Relaxed structures from a DFT study of La on C's site in Si2CN4 (Aea2)

They can include metastable forms and reference structures, such as a clean host or a free molecule. Learned potentials proposed many of the starting structures, and made any amorphous part.

A periodic cell (C11LaN48Si24, charge +2, net moment 1 μB), relaxed in DD-RSH-CAM:
84
Lattice="10.9346 0 0 5.4673 -6.963 -7.2743 5.4673 6.963 -7.2743" pbc="T T T"
La 13.39 -0.127 -14.29
C 16.397 0.03 -14.348
N 18.89 1.216 -11.952
C 19.109 0.049 -11.891
N 13.837 -1.223 -11.846
N 19.32 -1.121 -11.79
N 13.459 1.115 -11.769
C 13.667 -0.054 -11.649
Si 7.627 -4.14 -9.717
Si 13.091 -4.133 -9.665
Si 15.871 -2.851 -9.655
Si 10.343 -2.795 -9.665
Si 11.478 2.808 -9.653
Si 16.886 2.835 -9.669
Si 8.736 4.07 -9.706
Si 14.184 4.198 -9.687
N 16.289 -1.206 -9.471
C 16.397 -0.011 -9.475
N 16.494 1.186 -9.455
N 10.642 -1.156 -9.409
C 10.892 0.009 -9.432
N 11.151 1.173 -9.421
N 17.038 -3.937 -8.924
N 11.584 -3.731 -8.922
N 8.833 -3.234 -8.91
N 14.334 -3.171 -8.936
N 7.487 3.183 -8.924
N 12.988 3.221 -8.92
N 10.23 3.757 -8.917
N 15.722 3.908 -8.925
Si 5.87 -4.514 -7.284
Si 11.432 -4.073 -7.26
Si 14.205 -2.8 -7.26
Si 7.617 2.801 -7.25
Si 10.407 4.136 -7.257
Si 15.893 4.436 -7.28
N 5.661 -6.296 -7.22
Si 8.608 -2.883 -7.243
Si 13.205 2.878 -7.25
N 10.525 5.849 -7.059
N 5.709 6.276 -7.137
N 11.138 -5.769 -7.046
N 8.163 -1.253 -6.979
N 14.012 -1.121 -7.025
C 8.026 -0.06 -7.009
C 13.795 0.059 -7.027
N 7.88 1.135 -6.999
N 13.59 1.241 -6.99
N 7.468 -4.074 -6.526
N 12.911 -3.667 -6.499
N 15.673 -3.414 -6.51
N 10.141 -3.225 -6.498
N 11.664 3.255 -6.503
N 6.16 3.413 -6.498
N 8.866 3.797 -6.502
N 14.382 3.964 -6.522
Si 4.937 -2.861 -4.877
Si 5.936 2.846 -4.861
Si 7.638 -4.17 -4.79
Si 13.095 -4.107 -4.847
Si 10.362 -2.806 -4.839
N 5.285 -1.197 -4.759
C 5.436 -0.007 -4.786
N 5.575 1.183 -4.78
Si 11.473 2.813 -4.849
Si 8.724 4.048 -4.789
Si 14.187 4.227 -4.822
N 10.67 -1.161 -4.656
C 10.917 0.004 -4.682
N 11.172 1.169 -4.665
N 6.149 -3.784 -4.058
N 11.599 -3.733 -4.066
N 3.427 -3.202 -4.092
N 8.865 -3.214 -4.077
N 7.457 3.162 -4.076
N 12.961 3.233 -4.092
N 10.227 3.722 -4.062
N 4.735 3.786 -4.06
C 2.762 -0.031 -2.417
N 2.595 1.142 -2.28
N 2.902 -1.205 -2.192
N 8.331 -1.144 -2.213
C 8.152 0.033 -2.193
N 7.958 1.206 -2.123

A periodic cell (C11LaN48Si24, charge +1), relaxed in DD-RSH-CAM:
84
Lattice="10.9346 0 0 5.4673 -6.963 -7.2743 5.4673 6.963 -7.2743" pbc="T T T"
C 16.376 0.034 -14.343
C 19.112 0.052 -11.884
N 18.892 1.219 -11.945
N 13.867 -1.226 -11.807
N 19.314 -1.118 -11.773
N 13.461 1.113 -11.758
C 13.69 -0.051 -11.651
Si 7.63 -4.133 -9.718
Si 13.093 -4.133 -9.665
Si 10.344 -2.797 -9.666
Si 11.481 2.814 -9.655
Si 16.88 2.852 -9.658
Si 8.738 4.087 -9.706
Si 14.192 4.193 -9.686
Si 15.884 -2.859 -9.647
N 16.281 -1.2 -9.473
C 16.399 -0.005 -9.475
N 16.507 1.191 -9.454
N 10.655 -1.156 -9.415
C 10.896 0.011 -9.438
N 11.144 1.178 -9.422
N 17.052 -3.926 -8.923
N 11.587 -3.728 -8.92
N 8.837 -3.224 -8.911
N 14.338 -3.175 -8.935
N 7.489 3.197 -8.921
N 12.988 3.222 -8.919
N 10.232 3.76 -8.916
N 15.717 3.913 -8.923
N 5.698 -6.298 -7.355
Si 5.849 -4.596 -7.286
Si 11.427 -4.079 -7.257
Si 14.211 -2.807 -7.257
Si 10.409 4.142 -7.254
Si 15.916 4.544 -7.275
Si 8.599 -2.893 -7.24
Si 7.61 2.809 -7.246
Si 13.221 2.892 -7.247
N 10.538 5.846 -7.052
N 11.136 -5.767 -7.043
N 8.172 -1.247 -6.986
N 14 -1.122 -7.031
C 8.033 -0.055 -7.015
C 13.792 0.059 -7.032
N 7.888 1.14 -7.007
N 13.593 1.242 -6.996
N 5.574 6.186 -6.953
La 7.737 6.674 -7.009
N 7.464 -4.06 -6.527
N 12.908 -3.667 -6.497
N 15.67 -3.414 -6.514
N 10.144 -3.218 -6.499
N 11.668 3.254 -6.506
N 6.162 3.419 -6.501
N 8.871 3.793 -6.496
N 14.389 3.974 -6.528
Si 4.939 -2.867 -4.888
Si 5.94 2.857 -4.873
Si 7.638 -4.178 -4.806
Si 13.096 -4.105 -4.844
Si 10.359 -2.807 -4.838
N 5.283 -1.195 -4.763
C 5.44 -0.005 -4.79
N 5.588 1.184 -4.784
Si 11.483 2.818 -4.85
Si 8.733 4.052 -4.782
Si 14.196 4.234 -4.835
N 10.669 -1.159 -4.655
C 10.921 0.005 -4.683
N 11.182 1.169 -4.675
N 6.152 -3.783 -4.059
N 11.6 -3.729 -4.063
N 3.428 -3.198 -4.091
N 8.864 -3.217 -4.079
N 7.461 3.165 -4.074
N 12.966 3.243 -4.097
N 10.235 3.716 -4.058
N 4.738 3.782 -4.059
C 2.792 -0.015 -2.413
N 2.648 1.16 -2.341
N 2.903 -1.196 -2.184
N 8.319 -1.147 -2.229
C 8.148 0.03 -2.199
N 7.95 1.203 -2.129

A periodic cell (C11LaN48Si24, net moment 1 μB), relaxed in DD-RSH-CAM with forces of up to 0.16 eV/Å left:
84
Lattice="10.9346 0 0 5.4673 -6.963 -7.2743 5.4673 6.963 -7.2743" pbc="T T T"
C 16.403 0.003 -14.386
La 10.959 0.104 -12.594
N 19.385 -1.193 -12.014
C 13.764 0.045 -11.953
C 19.065 -0.038 -11.966
N 13.45 1.203 -11.981
N 13.907 -1.136 -11.91
N 18.916 1.142 -11.907
Si 7.656 -4.141 -9.702
Si 13.17 -4.15 -9.714
Si 10.416 -2.856 -9.721
Si 15.881 -2.82 -9.715
Si 16.934 2.808 -9.729
Si 11.448 2.854 -9.733
Si 14.206 4.142 -9.71
Si 8.703 4.154 -9.725
N 11.11 1.176 -9.585
N 10.754 -1.183 -9.545
N 16.168 -1.168 -9.535
C 10.932 -0.004 -9.514
C 16.408 -0.005 -9.545
N 16.648 1.161 -9.533
N 11.659 -3.764 -8.96
N 17.123 -3.697 -8.952
N 8.924 -3.215 -8.967
N 14.379 -3.195 -8.957
N 7.491 3.201 -8.959
N 12.94 3.218 -8.975
N 15.675 3.675 -8.967
N 10.208 3.757 -8.96
Si 5.948 -4.075 -7.258
Si 11.49 -4.149 -7.291
Si 8.767 -2.805 -7.304
Si 14.195 -2.781 -7.296
Si 7.684 2.789 -7.298
Si 13.092 2.807 -7.313
Si 15.906 3.993 -7.286
Si 10.38 4.156 -7.295
C 8.349 0.022 -7.152
C 13.518 -0.015 -7.155
N 11.143 -5.788 -7.079
N 8.519 -1.153 -7.141
N 13.641 -1.196 -7.14
N 8.218 1.203 -7.134
N 13.357 1.163 -7.142
N 10.729 5.794 -7.09
N 5.434 -5.557 -6.865
N 5.661 5.444 -6.902
N 15.723 -2.928 -6.558
N 13.001 -3.79 -6.541
N 7.509 -3.649 -6.54
N 10.262 -3.211 -6.536
N 6.154 2.943 -6.536
N 11.61 3.223 -6.536
N 14.358 3.657 -6.545
N 8.871 3.796 -6.539
Si 7.664 -4.068 -4.908
Si 13.131 -4.142 -4.877
Si 4.916 -2.762 -4.873
Si 10.409 -2.809 -4.872
Si 11.463 2.821 -4.87
Si 8.749 4.146 -4.872
Si 14.211 4.075 -4.9
Si 6.027 2.761 -4.849
N 10.746 -1.171 -4.655
C 10.941 0.005 -4.673
N 11.135 1.18 -4.659
C 5.474 -0.002 -4.474
N 5.245 -1.168 -4.439
N 5.704 1.166 -4.434
N 6.143 -3.763 -4.136
N 11.635 -3.765 -4.122
N 3.434 -3.236 -4.111
N 8.901 -3.187 -4.111
N 7.51 3.24 -4.102
N 12.969 3.202 -4.109
N 4.796 3.764 -4.128
N 10.239 3.766 -4.113
N 2.903 -1.174 -2.252
N 8.036 1.173 -2.251
N 8.445 -1.176 -2.185
C 2.703 0.002 -2.25
C 8.248 0 -2.232
N 2.525 1.179 -2.229

A periodic cell (C11LaN48Si24, charge -1), relaxed in DD-RSH-CAM with forces of up to 0.11 eV/Å left:
84
Lattice="10.9346 0 0 5.4673 -6.963 -7.2743 5.4673 6.963 -7.2743" pbc="T T T"
C 16.419 0.016 -14.365
C 13.674 0.054 -11.954
N 13.849 -1.126 -11.928
N 13.517 1.234 -11.919
N 18.963 1.219 -11.881
C 19.106 0.028 -11.607
N 19.339 -1.117 -11.501
Si 7.737 -4.01 -9.78
Si 11.429 2.821 -9.765
Si 13.193 -4.125 -9.713
Si 10.469 -2.814 -9.744
Si 15.926 -2.757 -9.71
N 10.939 1.204 -9.695
Si 16.951 2.886 -9.688
Si 14.178 4.07 -9.681
Si 8.747 4.247 -9.722
C 10.923 0.011 -9.629
N 10.897 -1.178 -9.54
N 16.101 -1.084 -9.478
C 16.398 0.068 -9.504
N 16.691 1.225 -9.495
N 17.2 -3.616 -8.981
N 8.985 -3.144 -8.952
N 12.942 3.103 -8.967
N 7.515 3.306 -8.958
N 10.247 3.808 -8.972
N 11.7 -3.752 -8.941
N 14.435 -3.232 -8.946
N 15.673 3.738 -8.903
N 12.751 0.828 -7.413
Si 6.067 -4.174 -7.323
Si 11.497 -4.122 -7.277
Si 14.253 -2.855 -7.278
Si 8.794 -2.757 -7.297
Si 13.009 2.508 -7.32
Si 7.705 2.873 -7.304
Si 10.424 4.154 -7.3
N 5.703 -5.742 -7.156
C 13.29 -0.215 -7.223
N 8.171 1.251 -7.174
Si 15.641 3.753 -7.161
N 11.133 -5.767 -7.066
N 8.508 -1.104 -7.082
C 8.333 0.072 -7.146
N 10.814 5.797 -7.074
N 13.792 -1.271 -7.003
La 14.775 -6.578 -6.885
N 13.042 -3.866 -6.525
N 7.561 -3.656 -6.536
N 10.303 -3.144 -6.514
N 15.757 -3.142 -6.546
N 6.209 3.126 -6.525
N 11.62 3.198 -6.545
N 8.913 3.835 -6.536
N 14.384 2.827 -6.443
N 15.116 5.121 -6.352
Si 14.372 4.151 -5.082
Si 7.687 -4.093 -4.896
Si 4.956 -2.778 -4.892
Si 11.532 2.911 -4.852
Si 8.771 4.208 -4.864
Si 13.149 -4.113 -4.807
Si 10.415 -2.739 -4.842
Si 6.079 2.795 -4.845
N 5.268 -1.146 -4.631
N 10.724 -1.09 -4.617
C 5.568 0.003 -4.619
C 10.954 0.086 -4.626
N 11.173 1.255 -4.587
N 5.897 1.144 -4.543
N 13.024 3.351 -4.159
N 6.189 -3.701 -4.128
N 11.647 -3.675 -4.08
N 8.917 -3.165 -4.089
N 3.451 -3.146 -4.109
N 7.582 3.221 -4.095
N 4.827 3.674 -4.087
N 10.281 3.853 -4.112
C 8.172 -0.032 -2.274
C 2.785 0.111 -2.301
N 2.621 1.285 -2.343
N 8.335 -1.208 -2.194
N 2.97 -1.074 -2.237
N 8.074 1.162 -2.154

A periodic cell (C11LaN48Si24, charge -2, net moment 1 μB), relaxed in DD-RSH-CAM:
84
Lattice="10.9346 0 0 5.4673 -6.963 -7.2743 5.4673 6.963 -7.2743" pbc="T T T"
C 16.428 0.018 -14.339
N 13.877 -1.118 -11.911
C 13.702 0.064 -11.922
N 13.549 1.245 -11.874
N 18.968 1.176 -11.932
C 19.131 0 -11.619
N 19.343 -1.143 -11.449
Si 7.75 -4.017 -9.754
Si 13.222 -4.202 -9.683
Si 10.492 -2.816 -9.713
Si 15.934 -2.772 -9.683
N 10.97 1.214 -9.674
Si 11.466 2.837 -9.741
Si 16.964 2.874 -9.659
Si 8.764 4.23 -9.698
C 10.94 0.021 -9.607
Si 14.2 4.18 -9.633
N 10.899 -1.168 -9.514
N 16.116 -1.094 -9.459
C 16.426 0.054 -9.478
N 16.733 1.207 -9.462
N 17.219 -3.614 -8.954
N 11.72 -3.744 -8.915
N 9.001 -3.157 -8.923
N 14.445 -3.23 -8.928
N 12.97 3.13 -8.948
N 7.537 3.287 -8.932
N 15.698 3.721 -8.875
N 10.265 3.806 -8.944
N 12.765 0.842 -7.407
Si 6.061 -4.18 -7.289
Si 11.523 -4.124 -7.26
Si 8.812 -2.77 -7.267
Si 14.268 -2.849 -7.265
Si 13.036 2.526 -7.309
Si 7.722 2.868 -7.274
Si 10.441 4.157 -7.272
C 13.298 -0.204 -7.213
La 14.683 -6.646 -7.099
N 5.641 -5.729 -7.139
N 8.526 -1.112 -7.057
C 8.348 0.064 -7.114
N 8.186 1.244 -7.139
Si 15.659 3.756 -7.136
N 11.135 -5.765 -7.036
N 13.794 -1.263 -6.989
N 10.817 5.8 -7.041
N 13.061 -3.859 -6.505
N 7.58 -3.67 -6.507
N 10.322 -3.153 -6.487
N 15.775 -3.1 -6.523
N 6.231 3.129 -6.496
N 11.639 3.201 -6.519
N 8.932 3.829 -6.507
N 14.409 2.816 -6.418
N 15.144 5.118 -6.309
Si 14.396 4.156 -5.049
Si 7.718 -4.075 -4.856
Si 4.967 -2.777 -4.862
Si 13.169 -4.146 -4.799
Si 10.442 -2.748 -4.814
Si 6.099 2.796 -4.816
Si 11.548 2.906 -4.827
Si 8.78 4.204 -4.833
N 10.816 -1.108 -4.615
C 5.56 0 -4.58
C 10.995 0.076 -4.613
N 5.89 1.139 -4.563
N 11.181 1.252 -4.574
N 5.236 -1.145 -4.544
N 6.213 -3.687 -4.104
N 11.669 -3.704 -4.057
N 3.465 -3.181 -4.08
N 8.938 -3.129 -4.057
N 7.6 3.213 -4.071
N 13.042 3.334 -4.133
N 4.846 3.665 -4.05
N 10.296 3.85 -4.091
C 8.167 -0.038 -2.556
C 2.792 0.096 -2.276
N 2.637 1.273 -2.308
N 2.964 -1.092 -2.222
N 8.464 -1.147 -1.985
N 8.088 1.144 -2.049

A periodic cell (C11LaN48Si24, net moment 1 μB), relaxed in DD-RSH-CAM with forces of up to 0.21 eV/Å left:
84
Lattice="10.9346 0 0 5.4673 -6.963 -7.2743 5.4673 6.963 -7.2743" pbc="T T T"
C 16.424 0.008 -14.37
N 13.86 -1.135 -11.921
C 13.677 0.044 -11.943
N 13.507 1.222 -11.907
N 18.971 1.19 -11.895
C 19.076 -0.005 -11.684
N 19.255 -1.17 -11.608
Si 7.731 -4.048 -9.764
Si 11.428 2.832 -9.773
Si 13.184 -4.117 -9.72
Si 10.464 -2.808 -9.723
Si 15.925 -2.776 -9.708
Si 16.959 2.855 -9.702
Si 14.193 4.077 -9.694
Si 8.738 4.226 -9.718
C 10.926 0.019 -9.595
N 10.983 1.21 -9.639
N 10.861 -1.17 -9.524
N 16.104 -1.106 -9.477
C 16.385 0.048 -9.502
N 16.658 1.211 -9.49
N 17.198 -3.63 -8.974
N 8.98 -3.168 -8.952
N 12.934 3.151 -8.977
N 7.519 3.259 -8.959
N 10.239 3.798 -8.972
N 11.697 -3.753 -8.943
N 14.436 -3.251 -8.943
N 15.697 3.743 -8.916
Si 6.062 -4.152 -7.312
Si 11.507 -4.132 -7.28
Si 8.795 -2.783 -7.296
Si 14.253 -2.845 -7.283
N 12.936 0.925 -7.336
Si 12.979 2.606 -7.34
Si 7.72 2.836 -7.304
Si 10.395 4.159 -7.303
C 13.372 -0.168 -7.187
Si 15.74 3.797 -7.198
N 11.201 -5.785 -7.078
N 5.636 -5.719 -7.13
N 8.511 -1.131 -7.077
C 8.328 0.042 -7.127
N 8.159 1.222 -7.137
N 10.774 5.798 -7.071
La 14.687 -6.445 -7.017
N 13.767 -1.275 -7.006
N 13.061 -3.883 -6.532
N 7.565 -3.685 -6.533
N 10.306 -3.17 -6.515
N 15.757 -3.117 -6.547
N 6.212 3.103 -6.521
N 11.585 3.198 -6.539
N 14.322 3.153 -6.487
N 8.898 3.823 -6.533
N 15.263 5.192 -6.342
Si 14.355 4.196 -5.001
Si 7.689 -4.108 -4.891
Si 4.955 -2.777 -4.887
Si 8.77 4.202 -4.864
Si 13.153 -4.121 -4.816
Si 10.423 -2.759 -4.848
Si 6.074 2.798 -4.828
Si 11.522 2.886 -4.844
N 5.257 -1.147 -4.594
N 10.736 -1.116 -4.622
C 5.532 0.008 -4.599
C 10.958 0.061 -4.634
N 11.168 1.232 -4.6
N 5.827 1.161 -4.541
N 6.188 -3.706 -4.135
N 11.653 -3.705 -4.091
N 3.452 -3.171 -4.106
N 8.923 -3.178 -4.091
N 7.576 3.22 -4.099
N 13.029 3.299 -4.148
N 4.835 3.716 -4.087
N 10.277 3.837 -4.109
C 8.178 -0.03 -2.322
C 2.758 0.078 -2.275
N 2.603 1.254 -2.296
N 8.384 -1.197 -2.194
N 2.926 -1.109 -2.227
N 8.057 1.16 -2.207

A periodic cell (C11LaN48Si24, charge +3), relaxed in HSE06 with forces of up to 0.15 eV/Å left:
84
Lattice="10.9346 0 0 5.4673 -6.963 -7.2743 5.4673 6.963 -7.2743" pbc="T T T"
C 16.378 0.02 -14.305
N 10.885 0.013 -13.796
N 19.279 -1.186 -11.889
C 19.114 0 -11.876
N 13.83 -1.202 -11.841
C 13.679 -0.015 -11.845
N 13.526 1.175 -11.809
N 18.944 1.186 -11.819
Si 7.682 -4.108 -9.695
Si 13.093 -4.097 -9.682
Si 10.388 -2.775 -9.681
Si 15.863 -2.837 -9.689
Si 16.946 2.743 -9.7
Si 11.463 2.817 -9.682
Si 8.753 4.088 -9.7
Si 14.184 4.147 -9.697
N 10.72 -1.151 -9.427
N 16.3 -1.229 -9.411
C 10.927 0.028 -9.421
C 16.397 -0.034 -9.416
N 11.132 1.208 -9.353
N 16.494 1.167 -9.364
N 15.762 3.845 -8.96
N 17.064 -3.89 -8.948
N 11.6 -3.748 -8.93
N 8.874 -3.174 -8.923
N 14.362 -3.219 -8.927
N 7.496 3.195 -8.928
N 12.973 3.242 -8.928
N 10.252 3.808 -8.94
Si 6.014 -4.13 -7.254
Si 11.444 -4.133 -7.26
Si 14.185 -2.826 -7.257
Si 7.692 2.803 -7.253
Si 13.127 2.808 -7.268
Si 10.404 4.168 -7.26
N 5.672 -6.064 -7.245
Si 8.712 -2.814 -7.246
Si 15.856 4.07 -7.242
N 11.041 -5.751 -7.019
N 13.919 -1.18 -7.004
C 8.142 -0.023 -7.012
C 13.713 0.002 -7.048
N 8.005 1.168 -7.018
N 13.511 1.186 -7.035
N 10.772 5.791 -7.01
N 8.274 -1.216 -6.944
N 7.517 -3.864 -6.513
N 12.96 -3.779 -6.512
N 15.691 -3.287 -6.5
N 10.235 -3.148 -6.508
N 6.178 3.219 -6.487
N 11.624 3.188 -6.519
N 8.893 3.784 -6.513
N 14.353 3.793 -6.508
Si 11.467 2.854 -4.856
Si 7.669 -4.182 -4.814
Si 13.131 -4.161 -4.846
Si 10.393 -2.85 -4.842
Si 4.939 -2.838 -4.833
Si 5.983 2.807 -4.807
Si 8.722 4.139 -4.836
Si 14.198 4.162 -4.822
C 5.456 -0.013 -4.653
C 10.938 -0.008 -4.69
N 5.306 -1.204 -4.637
N 5.6 1.178 -4.613
N 11.108 1.17 -4.623
N 10.804 -1.201 -4.465
N 6.155 -3.8 -4.084
N 11.616 -3.791 -4.079
N 3.417 -3.189 -4.094
N 8.873 -3.16 -4.088
N 7.506 3.164 -4.083
N 12.976 3.171 -4.089
N 4.769 3.79 -4.076
N 10.234 3.752 -4.081
N 2.816 -1.207 -2.175
C 2.873 0.008 -2.223
C 8.201 0.023 -2.172
N 2.566 1.164 -2.177
N 7.906 1.166 -2.156
N 8.685 -1.108 -2.12
La 11.185 -0.6 -1.925

A periodic cell (C11LaN48Si24, charge +1, net moment 2 μB), relaxed in HSE06 with forces of up to 0.15 eV/Å left:
84
Lattice="10.9346 0 0 5.4673 -6.963 -7.2743 5.4673 6.963 -7.2743" pbc="T T T"
C 16.402 0.004 -14.356
La 10.954 -0.02 -12.37
N 19.431 -1.171 -11.976
N 13.411 1.176 -11.976
N 13.855 -1.174 -11.882
C 13.753 0.018 -11.942
C 19.065 -0.018 -11.945
N 18.925 1.168 -11.885
Si 13.168 -4.152 -9.728
Si 7.673 -4.149 -9.726
Si 10.418 -2.859 -9.734
Si 15.884 -2.817 -9.737
Si 16.924 2.818 -9.737
Si 11.457 2.857 -9.735
Si 8.713 4.149 -9.734
Si 14.205 4.15 -9.724
N 10.785 -1.19 -9.534
N 16.253 -1.188 -9.504
C 16.408 -0.001 -9.526
N 11.093 1.188 -9.526
N 16.561 1.186 -9.517
C 10.939 -0.001 -9.449
N 11.646 -3.785 -8.983
N 17.107 -3.758 -8.988
N 8.911 -3.184 -8.996
N 14.37 -3.167 -8.985
N 7.507 3.17 -8.99
N 12.965 3.182 -9
N 10.231 3.784 -8.982
N 15.7 3.753 -8.984
Si 11.477 -4.151 -7.307
Si 5.969 -4.08 -7.305
Si 8.752 -2.809 -7.323
Si 14.186 -2.795 -7.315
Si 7.692 2.793 -7.319
Si 13.125 2.809 -7.326
Si 15.91 4.072 -7.304
Si 10.397 4.156 -7.307
N 8.393 -1.183 -7.09
N 13.684 -1.203 -7.084
C 8.289 0.009 -7.114
C 13.589 -0.01 -7.107
N 8.208 1.204 -7.097
N 13.469 1.181 -7.089
N 10.775 5.78 -7.053
N 11.093 -5.772 -7.043
N 5.611 5.561 -6.85
N 5.352 -5.576 -6.841
N 12.999 -3.81 -6.565
N 7.516 -3.738 -6.576
N 10.262 -3.173 -6.566
N 15.714 -3.042 -6.563
N 6.158 3.017 -6.564
N 11.619 3.184 -6.57
N 14.362 3.733 -6.574
N 8.875 3.81 -6.566
Si 7.67 -4.091 -4.916
Si 13.112 -4.122 -4.891
Si 4.918 -2.784 -4.879
Si 10.399 -2.801 -4.89
Si 6.027 2.774 -4.874
Si 11.474 2.814 -4.895
Si 8.758 4.12 -4.891
Si 14.213 4.093 -4.914
N 10.74 -1.174 -4.628
C 10.938 0.008 -4.646
N 11.136 1.189 -4.619
N 5.298 -1.189 -4.498
C 5.473 -0.004 -4.525
N 5.648 1.181 -4.483
N 6.13 -3.821 -4.161
N 4.817 3.816 -4.159
N 11.615 -3.771 -4.138
N 3.422 -3.215 -4.132
N 8.886 -3.181 -4.132
N 7.525 3.203 -4.127
N 12.986 3.192 -4.133
N 10.261 3.783 -4.141
N 2.877 -1.189 -2.236
N 8.377 -1.19 -2.176
C 2.714 -0.002 -2.236
C 8.231 -0.001 -2.225
N 2.565 1.187 -2.195
N 8.069 1.186 -2.232

A periodic cell (C11LaN48Si24, charge +1), relaxed in HSE06 with forces of up to 0.10 eV/Å left:
84
Lattice="10.9346 0 0 5.4673 -6.963 -7.2743 5.4673 6.963 -7.2743" pbc="T T T"
C 16.402 0.002 -14.354
La 10.953 -0.013 -12.381
N 19.423 -1.166 -11.973
N 13.419 1.176 -11.971
N 13.861 -1.175 -11.876
C 13.76 0.017 -11.937
C 19.059 -0.012 -11.941
N 18.922 1.174 -11.88
Si 7.668 -4.152 -9.73
Si 13.162 -4.152 -9.731
Si 10.416 -2.856 -9.731
Si 15.883 -2.82 -9.733
Si 16.93 2.818 -9.738
Si 11.464 2.854 -9.728
Si 8.714 4.15 -9.732
Si 14.207 4.153 -9.728
N 10.788 -1.189 -9.531
N 16.245 -1.188 -9.499
C 16.407 -0.001 -9.52
N 11.09 1.188 -9.522
N 16.568 1.186 -9.51
C 10.939 0 -9.446
N 11.641 -3.787 -8.983
N 17.103 -3.77 -8.986
N 8.905 -3.186 -9
N 14.366 -3.172 -8.986
N 7.509 3.171 -8.986
N 12.975 3.182 -8.998
N 10.234 3.785 -8.985
N 15.706 3.76 -8.989
Si 11.471 -4.151 -7.307
Si 5.959 -4.115 -7.308
Si 8.742 -2.814 -7.326
Si 14.188 -2.798 -7.315
Si 7.693 2.796 -7.316
Si 13.131 2.814 -7.322
Si 15.92 4.1 -7.311
Si 10.404 4.153 -7.31
N 8.383 -1.188 -7.085
N 13.711 -1.198 -7.075
C 8.27 0.003 -7.106
C 13.607 -0.005 -7.1
N 8.18 1.198 -7.086
N 13.48 1.185 -7.085
N 10.777 5.778 -7.051
N 11.091 -5.773 -7.041
N 5.284 -5.596 -6.86
N 5.676 5.577 -6.872
N 7.512 -3.757 -6.582
N 12.991 -3.8 -6.562
N 10.252 -3.178 -6.567
N 15.719 -3.053 -6.564
N 6.159 3.037 -6.563
N 11.623 3.186 -6.562
N 8.886 3.801 -6.56
N 14.368 3.753 -6.583
Si 7.667 -4.095 -4.916
Si 13.115 -4.117 -4.889
Si 4.923 -2.789 -4.88
Si 10.398 -2.802 -4.893
Si 6.021 2.776 -4.877
Si 11.48 2.812 -4.888
Si 8.758 4.12 -4.886
Si 14.215 4.101 -4.919
N 10.74 -1.176 -4.63
C 10.937 0.005 -4.649
N 11.133 1.187 -4.622
N 5.304 -1.192 -4.509
C 5.472 -0.005 -4.537
N 5.64 1.181 -4.496
N 6.13 -3.827 -4.155
N 4.817 3.822 -4.159
N 11.613 -3.772 -4.141
N 3.424 -3.209 -4.13
N 8.884 -3.183 -4.137
N 7.52 3.201 -4.131
N 12.995 3.196 -4.136
N 10.263 3.784 -4.14
N 2.887 -1.186 -2.238
N 8.376 -1.189 -2.175
C 2.72 -0.001 -2.234
C 8.225 0 -2.225
N 2.566 1.188 -2.191
N 8.058 1.186 -2.235

A periodic cell (C11LaN48Si24, charge -1), relaxed in HSE06 with forces of up to 0.11 eV/Å left:
84
Lattice="10.9346 0 0 5.4673 -6.963 -7.2743 5.4673 6.963 -7.2743" pbc="T T T"
C 10.871 0.044 -14.399
N 13.94 -1.151 -12.046
N 19.246 -1.222 -11.886
C 19.138 -0.026 -11.918
N 19.069 1.17 -11.9
La 12.037 -0.413 -11.753
N 12.334 1.819 -11.226
Si 11.632 2.791 -9.931
Si 13.16 -4.162 -9.764
Si 15.896 -2.871 -9.756
Si 7.685 -4.236 -9.697
Si 10.412 -2.836 -9.663
Si 16.97 2.749 -9.72
Si 8.796 4.04 -9.707
Si 14.278 4.163 -9.712
N 16.28 -1.247 -9.462
C 16.401 -0.056 -9.503
N 16.536 1.136 -9.472
N 10.771 -1.206 -9.429
C 10.928 -0.014 -9.148
N 11.649 -3.82 -8.977
N 17.112 -3.819 -8.955
N 14.391 -3.244 -8.991
N 11.169 1.139 -9.018
N 7.555 3.075 -8.975
N 10.294 3.603 -9.025
N 15.793 3.765 -8.965
N 8.905 -3.271 -8.945
N 13.034 3.272 -8.95
Si 10.479 3.994 -7.37
Si 11.492 -4.257 -7.311
Si 5.967 -4.065 -7.266
Si 8.751 -2.899 -7.267
Si 14.163 -2.816 -7.348
N 13.618 -1.212 -7.264
Si 7.722 2.754 -7.287
Si 13.208 2.804 -7.327
Si 15.92 4.134 -7.301
C 13.658 -0.013 -7.192
N 10.877 5.649 -7.197
C 11.014 6.835 -7.153
N 11.177 -5.896 -7.083
N 13.688 1.184 -7.093
N 5.528 -5.731 -7.039
N 8.483 -1.241 -7.03
C 8.193 -0.075 -7.04
N 7.896 1.085 -7.007
N 5.344 5.803 -7
N 12.999 -3.833 -6.562
N 10.26 -3.313 -6.55
N 15.689 -3.06 -6.557
N 8.995 3.637 -6.574
N 7.477 -3.774 -6.494
N 11.711 3.102 -6.54
N 6.223 3.228 -6.535
N 14.421 3.773 -6.529
N 4.522 -0.795 -4.979
Si 13.174 -4.163 -4.882
Si 10.443 -2.9 -4.889
Si 4.818 -2.481 -4.899
Si 11.522 2.741 -4.876
Si 6.054 2.878 -4.858
Si 14.217 4.118 -4.857
Si 8.817 4.228 -4.921
C 5.082 0.243 -4.769
Si 7.43 -3.771 -4.749
N 10.926 -1.28 -4.735
C 11.052 -0.09 -4.695
N 11.19 1.1 -4.611
N 5.609 1.294 -4.521
N 11.65 -3.871 -4.126
N 3.421 -3.18 -4.132
N 8.944 -3.159 -4.116
N 13.049 3.097 -4.105
N 7.561 3.205 -4.139
N 10.308 3.69 -4.133
N 4.843 3.904 -4.115
N 6.204 -2.798 -4.024
C 2.754 -0.099 -2.164
C 8.303 0.006 -2.226
N 2.544 1.088 -2.151
N 8.015 1.166 -2.249
N 2.953 -1.279 -2.12
N 8.622 -1.145 -2.139
